C-type Lu₂Si₂O₇ / MS2 (remark: doubtful: it includes the strain energy of another functional's geometry) / E_f -3.43 eV per atom
tetragonal Al₂Pt in I4/mcm / PET-MAD-S 1.6 (machine-learned potential) / E_f -0.76 eV per atom; vs experimental value: Al2Pt (Fm-3m): formation enthalpy -252 kJ/mol (quoted from the de Boer and Pretorius compilations)
monoclinic BiSbSe₂Te in P2/m / PBE+D3(BJ) / E_f -0.25 eV per atom
hexagonal LaLu in P6̄m2 / DFT-PBEsol / E_f 0.08 eV per atom
monoclinic Al₃PAs₂ in Cm / SCAN (remark: doubtful: it includes the strain energy of another functional's geometry) / E_f -0.65 eV per atom
zinc-blende GaSb in F-43m / PET-OMat-S+D3(BJ) (machine-learned potential) / E_f -0.09 eV per atom; vs experimental value: formation enthalpy -41.9 kJ/mol
ordered CrBr₂.₅Cl₀.₅, two-dimensional (2D) nanosheet / SevenNet-l3i5 (machine-learned potential) / E_f -0.96 eV per atom
HfTi2 in C2/m / r2SCAN+D3(BJ)-ATM+SOC (remark: doubtful: it includes the strain energy of another functional's geometry) / E_f 0.03 eV per atom